Simulation summary

Formula  Symmetry  System  Method  Remark  Result  observed
Ti5VC3  C2/m  -  r²SCAN  -  volume 12.9 Å³ per atom  -
spinel CdSc2Se4  -  -  the study of doping limits (r²SCAN+rVV10, against HSE06's band edges)  -  n-type doping limit below the conduction-band bottom -0.55 eV; p-type doping limit above the valence-band top -0.17 eV; lower doping limit -0.55 eV  -
Cu4ZnGe2S7(31-1) slab  Cc  -  r²SCAN  may be polar  surface energy 0.49 J/m²  -
Co2Al3  I4/mmm  -  r²SCAN  -  root-mean-square Fermi velocity 5.06 10⁵ m/s  -
Cr2V4O13  P21/c  -  r²SCAN+U  -  largest atomic moment 2.35 μB; magnetisation 0.00 T; lead of parallel spins over the best other order -1 meV per magnetic atom  -
Li2In2GeSe6  Cc  -  r²SCAN  -  energy of formation -0.84 eV per atom  -
NiPdTe  Pnma  -  r²SCAN  -  bulk modulus 130 GPa  -
c-Zr3N4  -  interstitial hydrogen atom  the study of a defect in DD-RSH-CAM (with r²SCAN's lattice and size correction)  -  formation energy of interstitial H⁺ at the valence-band top, from H2 gas, by DD-RSH-CAM 0.55 eV  -
FeCuAl(102) slab  P4/nmm  -  r²SCAN  -  surface energy 1.88 J/m²  -
Ti3O(PO4)3  P2_1/m  -  r²SCAN  -  largest atomic moment 0.63 μB; magnetisation 0.00 T; lead of parallel spins over the best other order -35 meV per magnetic atom  -
YbSi3  I4/mmm  -  r²SCAN  -  net moment 0.00 μB per atom  -
ScTiP  P4/nmm  -  r²SCAN+rVV10  -  shear modulus 81 GPa; Young's modulus 202 GPa  -
Cs10NbAsS8Cl4(101) slab  Imm2  -  r²SCAN  -  surface energy 0.14 J/m²  -
TaPd2Cu(001) slab  Pmmn  -  PET-MAD, on structures that it relaxed and DFT didn't  on (001), with the saddle 0.01 eV below the gas  barrier to splitting gaseous H2O by a learned potential, which relaxed the structures 0.00 eV  -
Li4WO5  I4  -  r²SCAN  -  energy of formation -2.36 eV per atom  -
TbNiAs  P-6m2  -  r²SCAN  4f moments left out  net moment 0.00 μB per atom  -
TaWB2  Amm2  -  r²SCAN  -  bulk modulus 330 GPa  Ta0.5W0.5B (alloy, Cmcm): bulk modulus 337 GPa (radial X-ray diffraction in a diamond-anvil cell)
Lu3Th(0001) slab  P6_3/mmc  -  the study of adsorption in BEEF-vdW (on RPBE's structures)  -  spread of the adsorption energy of H over BEEF-vdW's ensemble 0.10 eV  -
TaMn3Pt12  P4/mmm  -  r²SCAN  -  density 18.42 g/cm³; energy above competing phases 11 meV/atom; cohesive energy 5.96 eV/atom; states at Fermi level 0.64 per eV per atom  -
Co5Pt7  Cm  -  r²SCAN  -  elongation of the equilibrium shape 1.028; flatness of the equilibrium shape 1.03; share of the equilibrium shape on its main form of face 32 %; mean surface energy of the equilibrium shape 1.85 J/m²; formation energy of a 5 nm particle 0.104 eV per atom; sphericity of the equilibrium shape 0.93  -
SrSe2S  P-42_1m  -  the study of doping limits (r²SCAN+rVV10, against HSE06's band edges)  -  p-type doping limit above the valence-band top -0.18 eV  -
Ca4MgCu(331) slab  F-43m  -  r²SCAN  -  surface energy 0.64 J/m²  -
CaZrP2  R-3m  -  r²SCAN  -  bulk modulus 86 GPa  -
Ru2Pt  I4/mmm  -  r²SCAN  -  adsorption energy of O by r2SCAN -0.58 eV; adsorption energy of CO by r2SCAN -2.26 eV; adsorption energy of O less that of CO by r2SCAN 1.683 eV  -
MgGa2Se4  R-3m  -  HSE  -  calculated least direct gap 1.15 eV; calculated band gap with spin-orbit coupling 1.00 eV  band gap 2.2 eV (290 K, optical absorption)
IrBe4Cd3Sn8P16  I-4  -  r²SCAN  -  shear modulus 39 GPa; Young's modulus 100 GPa  -
ordered In0.5Al0.5Te  I4/mcm  neutral indium vacancy, indium-rich environment  r²SCAN  -  defect formation energy 0.34 eV  -
ilmenite-type CaSnO3  -  -  a fit to the RPA's screening (on r²SCAN's bands)  -  inverse range of the screening 1.42 Å⁻¹  -
NaAg7Ga8Se8S8  P1  (010) surface  r²SCAN  -  surface energy 0.39 J/m²  -
AgIn32As7P24  Cmm2  -  r²SCAN+rVV10  -  shear modulus 29 GPa; Young's modulus 75 GPa  -
ScTi9N9  P-1  dilute limit of Nb doping  r²SCAN  -  heat of solution of Nb 0.32 eV; heat of solution of Nb at saturation 0.52 eV; change of volume by one atom of Nb 2.2 Å³  -
Hf3SnO8  P2  neutral oxygen vacancy  r²SCAN  -  change of the net moment by a vacancy 0.00 μB  -